{"compound": "calcite-type GaBO3", "method": "BEEF-vdW", "cell length a [Å]": 4.638, "unit-cell edge length c [Å]": 14.479, "experiment": "a = 4.566, c = 14.176 Å (single crystal, 100 K, single-crystal X-ray diffraction)"}
{"compound": "(NH4)6Sb4(SO4)3F12", "space_group": "P3", "method": "r2SCANh", "cell length a [Å]": 16.994, "unit-cell edge length c [Å]": 7.497, "experiment": "a = 17.104, c = 7.543 Å (trigonal, single crystal, 298 K, X-ray diffraction)"}
{"compound": "orthorhombic BaH2", "method": "revTPSS", "cell length a [Å]": 6.740, "lattice parameter b [Å]": 4.154, "unit-cell edge length c [Å]": 7.805, "experiment": "a = 6.81, b = 4.168, c = 7.87 Å (powder X-ray diffraction, on the paper's own axes)"}
{"compound": "rhombohedral CsIO3", "space_group": "#160", "method": "r2SCAN+D4", "cell length a [Å]": 6.596, "unit-cell edge length c [Å]": 8.048, "experiment": "a = 6.605 Å"}
{"compound": "cubic HgF2", "method": "DFT-PBEsol", "cell length a [Å]": 5.540, "experiment": "a = 5.537 Å"}
{"compound": "α-Na2B4O7", "method": "rev-vdW-DF2", "cell length a [Å]": 6.546, "lattice parameter b [Å]": 8.614, "unit-cell edge length c [Å]": 10.494, "lattice angle α [degrees]": 93.32, "lattice angle β [degrees]": 94.86, "interaxial angle gamma [degrees]": 90.66}
{"compound": "GaMo4S8", "space_group": "F-43m", "method": "r2SCAN+rVV10", "cell length a [Å]": 9.749, "experiment": "a = 9.73 Å (single crystal, X-ray diffraction)"}
{"compound": "atokite (SnPd3)", "method": "DFT-HSE06", "cell length a [Å]": 3.997, "experiment": "a = 3.968 Å (297 K, X-ray diffraction)"}
{"compound": "B2 AuEr", "method": "DFT-r2SCAN", "cell length a [Å]": 3.536, "experiment": "a = 3.527 Å (diffraction)"}
{"compound": "tetragonal Ta2NiO6", "space_group": "#136", "method": "r2SCAN+rVV10", "cell length a [Å]": 4.712, "unit-cell edge length c [Å]": 9.071, "experiment": "a = 4.722, c = 9.15 Å (tri-rutile, powder, diffraction)"}
{"compound": "chalcopyrite FeCuS2", "method": "r2SCAN+D4", "cell length a [Å]": 5.240, "unit-cell edge length c [Å]": 10.348, "experiment": "a = 5.28, c = 10.409 Å (tetragonal)"}
{"compound": "B2 RhGd", "method": "LAK", "cell length a [Å]": 3.535, "experiment": "a = 3.44 Å (CsCl type)"}
{"compound": "orthorhombic LiClO4", "space_group": "#62", "method": "HSE06+D3", "cell length a [Å]": 8.601, "lattice parameter b [Å]": 6.733, "unit-cell edge length c [Å]": 4.787, "experiment": "a = 8.657, b = 6.913, c = 4.832 Å (diffraction, on the paper's own axes)"}
{"compound": "cubic InHfPd2", "space_group": "#225", "method": "BLYP", "cell length a [Å]": 6.707, "experiment": "a = 6.53 Å (L2_1 Heusler, polycrystal, powder XRD)"}
{"compound": "monoclinic Li2CO3", "method": "revPBE+D3", "cell length a [Å]": 8.412, "lattice parameter b [Å]": 4.995, "unit-cell edge length c [Å]": 6.087, "lattice angle β [degrees]": 115.71, "experiment": "a = 8.361, b = 4.977, c = 6.196 Å (298 K, neutron powder diffraction, on the paper's own axes)"}
{"compound": "ZrCl4", "space_group": "P2/c", "method": "DFT-r2SCAN", "cell length a [Å]": 6.504, "lattice parameter b [Å]": 7.599, "unit-cell edge length c [Å]": 6.285, "lattice angle β [degrees]": 108.49, "experiment": "a = 6.361, b = 7.407, c = 6.256 Å (X-ray diffraction, on the paper's own axes)"}
{"compound": "tetragonal EuSe2", "space_group": "#140", "method": "revPBE", "cell length a [Å]": 6.440, "unit-cell edge length c [Å]": 7.838, "experiment": "a = 6.396, c = 7.859 Å (tetragonal, single crystal, 273 K, single-crystal X-ray diffraction)"}
{"compound": "trigonal MnBr2", "space_group": "#164", "method": "SCAN", "cell length a [Å]": 3.849, "unit-cell edge length c [Å]": 6.425, "experiment": "a = 3.868 Å (CdI2 type)"}
{"compound": "rhombohedral RbClO3", "space_group": "#160", "method": "r2SCAN+D3", "cell length a [Å]": 6.041, "unit-cell edge length c [Å]": 7.986, "experiment": "a = 6.09, c = 8.13 Å (G0_7 type)"}
{"compound": "half-Heusler CoHfSb", "space_group": "#216", "method": "HSE06+D3", "cell length a [Å]": 5.926, "experiment": "a = 6.038 Å"}
{"compound": "Ruddlesden-Popper Zr2Ba3S7", "space_group": "#136", "method": "DFT-PBE", "cell length a [Å]": 7.150, "unit-cell edge length c [Å]": 25.427, "experiment": "a = 7.071, c = 25.418 Å (n=2 Ruddlesden-Popper, tetragonal, single crystal, 100 K, single-crystal X-ray diffraction)"}
{"compound": "orthorhombic CdSmCsSe3", "space_group": "#63", "method": "SCAN", "cell length a [Å]": 4.324, "lattice parameter b [Å]": 16.043, "unit-cell edge length c [Å]": 11.263, "experiment": "a = 4.3, b = 15.779, c = 11.201 Å (153 K, diffraction, on the paper's own axes)"}
{"compound": "BaFe12O19", "space_group": "P63/mmc", "method": "DFT-r2SCAN", "cell length a [Å]": 5.873, "unit-cell edge length c [Å]": 23.120, "experiment": "a = 5.88, c = 23 Å (M-type hexaferrite)"}
{"compound": "Re2Al", "space_group": "I4/mmm", "method": "rVV10", "cell length a [Å]": 3.022, "unit-cell edge length c [Å]": 9.689, "experiment": "a = 2.98, c = 9.58 Å (powder)"}